## ThCr2Si2-type Co2SrSi2 (I4/mmm), under biaxial strain of +0.5% in the (001) plane
MACE-MPA-0 (machine-learned potential) results
lowest optical phonon frequency at Γ (imaginary shown as negative): 142.8 cm-1

## zinc telluride (ZnTe) (P6422)
HSEsol results
calculated bandgap energy: 1.23 eV
experimental value: ZnTe (F-43m): band gap = 2.39 eV (2 K)

## Bi3SbSe2Te4 (R3m), +1.5% [1-100] uniaxial strain
PET-OMat-S+D3(BJ) (machine-learned potential) results
lowest optical phonon frequency at Γ (imaginary shown as negative): 19.81 cm-1

## AlRh2Li (Fm-3m)
HSE06 results
DOS near EF (about ±0.2 eV): 0.382 states/eV per atom
Fermi velocity averaged over the Fermi surface: 8.977 10⁵ m/s

## CuAu2Zn (P4mm)
PET-OMat-S (machine-learned potential) results
lowest optical phonon frequency at Γ (imaginary shown as negative): 67.78 cm-1

## TiSnPtSe6 (P312), at 1.5 GPa
rVV10 results
average volume per atom: 23.6 Å3/atom

## D0a Ni3Mo
HISS results
DOS near EF (about ±0.2 eV): 0.417 states/eV per atom

## WNbMo8 (P-1)
r2SCAN results
lowest optical phonon frequency at Γ (imaginary shown as negative): 143.6 cm-1

## Rb2Zn2OSe2 (C2/m), -1% uniaxial strain along [100]
PBEsol results
average volume per atom: 23.3 Å3/atom

## ZrMnZn4 (F-43m)
HSE06 results
lowest optical phonon frequency at Γ (imaginary shown as negative): 84.54 cm-1

## SnMo2CGe2 (I-4m2)
PBEsol results
lowest optical phonon frequency at Γ (imaginary shown as negative): -29.94 cm-1

## SnHf3S8 (P2)
SOGGA11 results
average volume per atom: 22.6 Å3/atom

## KRbI2O6 (Pm)
LDA results
average volume per atom: 16.4 Å3/atom

## Pd2Hf (P6/mmm)
LDA results
DOS near EF (about ±0.2 eV): 0.813 states/eV per atom
Fermi velocity averaged over the Fermi surface: 5.177 10⁵ m/s

## Hg6S2Te3Se (P1)
Stillinger-Weber (force field) results
K0: 50 GPa

## AlCuW (Imma), at the lattice parameters of TaCuAl
HISS results
calculated bandgap energy: 0.00 eV